DFT results

At the PBEsol level, Pb3S2Se in #71 shows an atomic volume of 26.6 Å³/atom. At the SevenNet-0 (machine-learned potential) level, Co9NbTaTi in #38 shows an enthalpy of formation of -0.23 eV/atom. At the PBEsol level, ordered Sn1.5Ge1.5N4 in #174 ([1-100] axis strained uniaxially by -1%) (remark: doubtful) shows a hole conductivity effective mass (directional harmonic mean) of 1.762 m₀. At the PBEsol+D3 level, BaCO3 in #62 (remark: doubtful: it includes the strain energy of another functional's geometry) shows an enthalpy of formation of -2.34 eV/atom. As measured, BaCO3 (Pnma) has a formation enthalpy of -1213 kJ/mol (witherite). At the SevenNet-l3i5 (machine-learned potential) level, SnGe2SiO8 in P2 shows a lowest zone-centre optic mode frequency (negative when imaginary) of 153.3 cm-1. At the PBEsol level, Co2Fe in #12 (uniaxially strained by +1.5% along [001], zero transverse strain) shows a net magnetization of 1.90 μ_B/atom. According to HSE06, ordered Hf0.25Zr0.75O2 in #3 has a computed VBM–CBM gap of 6.08 eV. At the PET-MAD-S 1.6 (machine-learned potential) level, Ca3PSb in #25 (-2.25% (010) biaxial strain) shows an atomic volume of 33.4 Å³/atom. According to PBEsol, Ni2SbTi in #194 has a density of states within about 0.2 eV of the Fermi energy of 0.729 states/eV per atom. According to CHGNet 0.3.0 (machine-learned potential), Ag2CrTi2 in #139 (at 7.5 gigapascals) (remark: doubtful: it relaxed to a cell whose proportions differ from the given one's by over 8%) has an atomic volume of 15.8 Å³/atom. At the HSE06 level, 2H-S2Sn (-1.6% (0001) biaxial strain) shows a computed minimum direct energy gap of 2.691 eV. Experimentally, unstrained S2Sn (CdI2 type (C6), P-3m1) has a smallest direct gap of 2.88 eV (direct transition, optical absorption). At the PBE level, Hg5SeTe4 in Imm2 (remark: doubtful: it includes the strain energy of another functional's geometry) shows an enthalpy of formation of -0.20 eV/atom. According to PBEsol, PbSSe2Sn2 in #164 (-3.6% (11-20) biaxial strain) has a lattice strain perpendicular to the (11-20) planes of 2.899 %. According to PBE, Li2Mn3NbO8 in #12 has a largest atomic spin magnetic moment of 3.530 μB. According to LDA, ZnV2O4 in I41/amd (-1.2% uniaxial strain along [110]) has a density of states within about 0.4 eV of the Fermi energy of 0.672 states/eV per atom and a largest atomic spin magnetic moment of 1.462 μB. Experimentally, unstrained ZnV2O4 (I41/amd) has an ordered moment of 0.65 μB (for V, 1.8 K, neutron powder diffraction). According to PBE, Cd2MgO4Sn in #156 has an enthalpy of formation of -1.33 eV/atom. According to LDA, MgZnO2 in P3m1 (+2% biaxial strain in the (0001) plane, other dimensions held) has a mean nearest-neighbour (NN) spacing of 1.980 Å, a shortest center-to-vertex distance in the Zn coordination polyhedron of 1.980 Å and a d_max from Zn to its first coordination shell of 1.993 Å. At the LDA level, rock-salt NV in #225 shows a second-order elastic constant C44 of 133.2 GPa, a VRH Poisson's ratio of 0.286, a speed of sound (longitudinal, polycrystalline) of 9.690 km/s, an aggregate shear-wave velocity V_S of 5.304 km/s and a θ_D from the mean sound velocity of 868.1 K. When NV (Fm-3m) is measured, the Debye temperature is 420 K (B1, calorimetric, computed per mole of metal atoms only, low-temperature specific heat). When NV (Fm-3m) is measured, the C44 is 133 GPa (film, line-focus acoustic microscopy) and the Poisson's ratio is 0.256 (film, VRH average of measured elastic constants). At the PBEsol level, kappa-Al2O3 shows an atomic volume of 9.0 Å³/atom. In the lab, it shows a volume of 8.97 Å³/atom (diffraction). At the HSE06@PBE level, LiNbO3-type MgO3Si ([0001] axis strained uniaxially by +3%) shows a computed VBM–CBM gap of 6.53 eV. As measured, unstrained MgO3Si (enstatite, Pbca) has a band gap of 8.8 eV (300 K, normal-incidence specular reflectance). According to LDA, rhombohedral Sb2Se3 has an atomic volume of 25.6 Å³/atom. In experiments on Sb2Se3 (Pnma), the volume is 26.92 Å³/atom (diffraction). According to vdW-DF-C09, BrF3 in Cmc21 (-0.5% biaxial strain in the (001) plane) (remark: doubtful: it relaxed to a cell whose proportions differ from the given one's by over 8%) has an atomic volume of 14.7 Å³/atom. As measured, unstrained BrF3 (Cmc21) has a volume of 16.07 Å³/atom (diffraction). According to PBE, Ca2FeLaO6 in #148 (-1.2% (0001) biaxial strain) has an atomic volume of 13.3 Å³/atom. According to PBE+U, Sr5V2Mn3O15 in P1 has an enthalpy of formation of -2.64 eV/atom.